IrRhZnGe (F-43m), (110) surface, 4.3 Å film; DFT-PBE; density of states within about 0.2 eV of the Fermi level: 0.674 states/eV per atom
SnSeS, sheet; MACE-MPA-0 (machine-learned potential); formation energy: -0.37 eV per atom
Bi5SbTe6 (#156), neutral missing Te atom (V_Te) (site 2 of 6), supercell size: 36 atoms; PBE+D3(BJ); computed gap between filled and empty levels: 0.137 eV
Nb2O3Se (#156), ε_biaxial = -3%, strain plane (0001) in the ordered-cell basis; DFT-r2SCAN (remark: doubtful); density of states within about 0.4 eV of the Fermi level: 0.759 states/eV per atom
Ta6NbRu5Cu2 (#6), neutral missing Ru atom (V_Ru) (site 1 of 5), pure-element reservoirs, 28-atom supercell; DFT-r2SCAN (remark: doubtful: it includes the strain energy of another functional's geometry); formation energy: 2.31 eV
Ti6BGa2 (#189); DFT-PBEsol; density of states within about 0.4 eV of the Fermi level: 1.060 states/eV per atom
TaN, thin (11-20)-oriented layer, about 10 Å thick, with molybdenum in place of the outermost tantalum; DFT-PBEsol; work function: 4.53 eV
(10-10) wurtzite InN surface (#186), film thickness 9.3 Å; revPBE+D3(BJ); ionization potential: 4.93 eV
TaMo2CrN4 (#187), neutral missing Ta atom (V_Ta), supercell size: 32 atoms; DFT-PBE (remark: doubtful: the average over energy may be far from the value at the Fermi level itself, and can even change the other way); density of states within about 0.4 eV of the Fermi level: 0.545 states/eV per atom
ε-InSe (#187), 2D sheet, 3L; PBEsol+D3(BJ); computed smallest direct gap: 0.773 eV [measured: InSe (P-6m2): optical gap = 1.9 eV (film, 2 layers, 300 K, photoluminescence)]
Na2AgCuO4 (P-1), N substituting for O (site 2 of 2), 1 in 12; DFT-PBEsol; net spin moment of the cell: 1 μB; largest spin moment on one atom: 0.299 μB
Cd4S3Se (#160), N substituting for S (N_S) (site 3 of 3), substituted fraction x = 1/12; DFT-PBE; lattice constant a: 4.190 Å; lattice constant c: 41.51 Å; mean distance from the doped site to its 4 nearest neighbours: 2.217 Å; change in volume per atom: -2.811 %
(11-20) Pb3GeSn2 surface (#156), film thickness 9.5 Å; DFT-PBE; mean distance to the nearest neighbour: 2.863 Å; distance between the film's outermost nuclei: 8.209 Å; shortest distance between two atoms: 2.766 Å
zinc-blende GaP (F-43m), Ge substituting for Ga, 1 in 16; PBEsol+SOC; computed widest gap near the Fermi level: 0.970 eV; computed gap between filled and empty levels: 0.000 eV [measured: undoped GaP (zincblende, F-43m): band gap = 2.25 eV (indirect)]
zinc-blende GaN (F-43m), neutral N vacancy, 32-atom cell, Ga-rich; MACE-MPA-0 (machine-learned potential); formation energy: 2.35 eV
Zr2CSi (Pmc21), (010) surface, 15.1 Å film; DFT-r2SCAN; work function: 3.87 eV
(001) alpha-Ge surface, 5.8 Å slab, dangling bonds saturated with H; DFT-HSE06; computed smallest direct gap: 2.528 eV
PbGeC2 (#115), neutral missing Pb atom (V_Pb), pure-element reservoirs, 32-atom supercell; DFT-PBE (remark: doubtful: it includes the strain energy of another functional's geometry); formation energy: 3.32 eV
GaSe (#187), 2D sheet, 2L; MACE-MPA-0+D3(BJ) (machine-learned potential); cleavage energy: 0.34 J/m²
(10-10) LaNiZn surface (#189), film thickness 6.3 Å; DFT-PBE; mean distance to the nearest neighbour: 2.688 Å; distance between the film's outermost nuclei: 4.926 Å; shortest distance between two atoms: 2.556 Å
CdHgCl4 (#12); PET-OMat-S+D3(BJ) (machine-learned potential); shear modulus (Hill average): 7.73 GPa; Young's modulus (Hill average): 20.61 GPa; Poisson's ratio (Hill average): 0.333
In2AlP2As (P3m1), (11-20) surface, 6.1 Å film; PET-OMAD-S+D3(BJ) (machine-learned potential); surface energy: 0.96 J/m²
(11-20) MgCd3Se2Te2 surface (#156), film thickness 11.3 Å; SevenNet-0 (machine-learned potential); surface energy: 0.19 J/m²
tetragonal HfO2, neutral missing Hf atom (V_Hf), 24-site supercell, μ_Hf at the Hf-rich limit; DFT (LDA) (remark: doubtful: it includes the strain energy of another functional's geometry); formation energy: 17.54 eV
Zr2N2ClBr (R3m); PBE+D3(BJ); bulk modulus: 53 GPa
Si3CGe2 (#156), neutral Cu interstitial (Cu_i), pure-element reservoirs, 24-atom supercell; DFT-PBE (remark: doubtful: it includes the strain energy of another functional's geometry); formation energy: 1.31 eV
Ta3SiC4 (#215), Ga substituting for Ta (Ga_Ta), with 16.7% gallium; DFT-PBEsol (remark: doubtful: the average over energy may be far from the value at the Fermi level itself, and can even change the other way); density of states within about 0.4 eV of the Fermi level: 0.451 states/eV per atom
zinc-blende SiGe (F-43m), (110) surface, 7.8 Å film, hydrogen-capped; revTPSS (remark: doubtful: it includes the strain energy of another functional's geometry); surface energy relative to the bulk and H2 molecules: 0.247 J/m²
ZrSnSe4 (#10); PBE+D3(BJ); mean spacing of the layers: 5.972 Å
InGaSSe (#164), 2D sheet, 3L; PBE+D3(BJ); cleavage energy: 0.30 J/m²
AlGaCl6 (C2), sheet, 1 layer; PBE+D4; cleavage energy: 0.19 J/m²
SnSi4C5 (#160), Sb substituting for Si (Sb_Si) (site 2 of 4), substituted fraction x = 1/12; DFT-r2SCAN (remark: doubtful); computed widest gap near the Fermi level: 0.709 eV